Computed values

* LiLu$_2$NbO$_6$ (R3): DFT (r2SCAN) (remark: without LO-TO splitting) top optical phonon 725 cm⁻¹
* 2H-SiC (P63mc), +2.4% biaxial strain in the (11-20) plane, other dimensions held: DFT (PBEsol) energy relative to the unstrained cell 20.65 meV/atom, mean in-plane stress, positive in tension 12.72 GPa
* NaGdSe$_2$ (R$\bar{3}$m): BLYP+U largest spin moment on one atom 6.870 μB
* CsLiCdS$_2$ (I$\bar{4}$m2): hybrid DFT (HSE06) calculated band gap 3.20 eV
* zinc-blende InP (F-43m), -0.75% biaxial strain in the (110) plane: TM volume 25.2 Å³ per atom [experimental value: unstrained InP (F-43m): volume 25.27 Å³/atom (diffraction)]
* Hg$_2$Be$_3$S$_3$Te$_2$ (R3m): MACE-MPA-0 (machine-learned potential) shear modulus (Hill average) 17.06 GPa, Young's modulus (Hill average) 45.94 GPa, elastic constant C11 66.86 GPa, elastic constant C12 39.18 GPa, elastic constant C13 36.69 GPa, elastic constant C33 93.82 GPa
* ordered Si$_{0.5}$Ge$_{0.5}$ (P4$_3$22), +2.4% uniaxial strain along [001], other dimensions held: PET-OMAD-S (machine-learned potential) energy relative to the unstrained cell 4.585 meV/atom, uniaxial stress, positive in tension 2.852 GPa
* Y$_2$AlSi$_2$ (Immm): DFT (LDA) energy of formation -0.81 eV per atom
* Rb2LiBi (Cmcm), +2% biaxial strain in the (001) plane, other dimensions held: DFT (PBEsol) lowest optical phonon at the zone centre (negative if imaginary) 38.74 cm⁻¹
* AgScS$_2$ (I$\bar{4}$2d): TASK (remark: doubtful) hole mass (harmonic mean over directions) 1.572 m_e
* SrCa$_4$CdSe$_6$ (C2/m), -2.4% biaxial strain in the (010) plane: DFT (r2SCAN) longest distance from Se to its first shell of neighbours 3.035 Å, strain normal to the (010) plane 1.858 %
* monoclinic HfPbK$_2$Te$_4$ (P2/m, #10), at 1.5 GPa: hybrid DFT (HSE06) (remark: without LO-TO splitting) top optical phonon 162 cm⁻¹
* MgLa$_2$GeO$_6$ (R$\bar{3}$), +3% uniaxial strain along [11-20]: PBEsol+D3(BJ) volume 11.6 Å³ per atom
* RuRh$_2$In$_2$Ga (I4/mmm): DFT (PBEsol) energy of formation -0.35 eV per atom
* Zr6CuSi2 (P-62m): DFT (PBEsol) (remark: doubtful: the average over energy may be far from the value at the Fermi level itself, and can even change the other way) density of states within about 0.2 eV of the Fermi level 1.089 states/eV per atom
* MgY$_3$N (Pm$\bar{3}$m), +3% biaxial strain in the (001) plane: hybrid DFT (HSE06) energy relative to the unstrained cell 13.22 meV/atom, mean in-plane stress, positive in tension 3.309 GPa